First-principles data

* lead zirconate [No. 221], in the PbTiO3 lattice: MS2 hole mass (harmonic mean over directions) 0.364 m_e
* ScCu2InO4 [P-3m1]: PBEsol shear modulus (Hill average) 41.63 GPa, Young's modulus (Hill average) 113.7 GPa, elastic constant C11 196.1 GPa, elastic constant C12 75.13 GPa, elastic constant C13 109.4 GPa
* CuAu-ordered GaAlAs2 [P-4m2]: HSE06@PBE calculated smallest direct gap 1.822 eV
* Mo3Mn3Pt2 [P-6m2], +2.4% uniaxial strain along [1-100]: PET-MAD-S 1.6 (machine-learned potential) energy relative to the unstrained cell 4.965 meV/atom, uniaxial stress, positive in tension 4.910 GPa
* ScY2AlO6 [No. 146]: r2SCAN hole mass (harmonic mean over directions) 1.950 m_e
* ordered Mg0.375Cd0.625Te [No. 38], Amm2-ordered, unlike-pair fraction 38%: PBE density 4.832 g/cm³, mean distance to the nearest neighbour 2.838 Å, lattice constant a 4.657 Å, lattice constant b 9.311 Å, lattice constant c 26.24 Å
* Hf2TiSnS8 [Cm]: PBE+D3(BJ) shortest distance from Ti to its first shell of neighbours 2.384 Å, longest distance from Ti to its first shell of neighbours 2.528 Å
* Fe3Co3S8 [R-3m], +1.5% biaxial strain in the (0001) plane: LDA calculated band gap 0.00 eV
* ordered V3Ge0.5Si0.5 [No. 200], +1.2% [001] uniaxial strain: PBE density of states within about 0.2 eV of the Fermi level 1.415 states/eV per atom, energy relative to the unstrained cell 0.780 meV/atom, uniaxial stress, positive in tension 2.075 GPa
* LaNiZnSi [No. 65]: PW91 (remark: doubtful: it includes the strain energy of another functional's geometry) energy of formation -0.59 eV per atom
* FeCo2Ni3 [No. 10], +1.5% (001) biaxial strain: LDA volume 10.4 Å³ per atom
* Ge2Si [No. 44], at 2 GPa: HSE06 calculated smallest direct gap 1.718 eV
* B4P3N [No. 215]: LDA elastic constant C44 221.4 GPa, Poisson's ratio (Hill average) 0.133, Vickers hardness (empirical estimate) 29.32 GPa, longitudinal speed of sound in a polycrystal 12.03 km/s, transverse speed of sound in a polycrystal 7.824 km/s, elastic Debye temperature 1193 K
* Au2Ga2SeTe3 [Fmm2]: PBE volume 43.4 Å³ per atom
* InAgTe2 [No. 113]: LDA (remark: without LO-TO splitting) top optical phonon 151 cm⁻¹ [observed: InAgTe2 (I-42d): highest zone-centre phonon 168 cm⁻¹ (far-infrared reflectivity)]
* Al3PAs2 [I-4m2]: PBEsol calculated band gap 1.33 eV
* Sb3InO4Se2 [No. 38]: PBE volume 18.1 Å³ per atom
* Mg2ZnO3 [No. 164], +2.4% (0001) biaxial strain: rigid-ion Morse (force field) volume 9.7 Å³ per atom
* niobium diselenide, atomically thin sheet, uniaxial ΔL/L_0 = +0.5% along the in-plane direction orthogonal to a shortest lattice vector: optB88-vdW density of states within about 0.2 eV of the Fermi level 0.944 states/eV per atom, energy relative to the unstrained cell 0.234 meV/atom, uniaxial stress, positive in tension 0.386 N/m
* Gd2NiB10 [No. 55]: PBE+U net moment 0.00 μB per atom
* cubic CaTiO3 [Pm-3m], at 6 GPa: LAK volume 11.4 Å³ per atom [observed: CaTiO3 (Pnma) at ambient pressure: volume 11.18 Å³/atom (298 K, diffraction)]
* CuSn2CdO4 [Pm]: MACE-MPA-0 (machine-learned potential) volume 17.8 Å³ per atom
* rhombohedral graphite (C) [R-3m], started as C2/m: optB86b-vdW volume 8.7 Å³ per atom [observed: volume 8.74 Å³/atom (diffraction)]
* MnGa [No. 123], in the TiGa lattice: PBE net moment 1.57 μB per atom
* fluorite-type CuAl2 [Fm-3m]: rSCAN density of states within about 0.2 eV of the Fermi level 0.266 states/eV per atom, mean Fermi velocity 11.87 10⁵ m/s
* Pt3Cd3Sn2 [No. 6], -1% (001) biaxial strain: MACE-MPA-0 (machine-learned potential) (remark: doubtful: it relaxed to a cell whose proportions differ from the given one's by over 8%) energy relative to the unstrained cell 1.048 meV/atom, mean in-plane stress, positive in tension -0.817 GPa
* Al3As2Sb [No. 156], -0.75% [1-100] uniaxial strain: PBE0@PBE calculated band gap 1.69 eV
* Ta5W2C7 [No. 166]: PET-OMat-S (machine-learned potential) (remark: without LO-TO splitting) top optical phonon 660 cm⁻¹
* LiNbO3-type ZnSnO3 [R3c], -1% uniaxial strain along [11-20]: rigid-ion Morse (force field) volume 11.0 Å³ per atom
* cubic barium zirconate [No. 221], +2.4% [111] uniaxial strain, lateral dimensions fixed: LDA static permittivity 66.9 [observed: unstrained BaZrO3 (cubic perovskite, Pm-3m): static permittivity 43]
* FePtGe2 [No. 4], +1.2% (001) biaxial strain: WC largest spin moment on one atom 1.627 μB
* Mo4SSeTe6 [P3m1]: rev-vdW-DF2 volume 23.7 Å³ per atom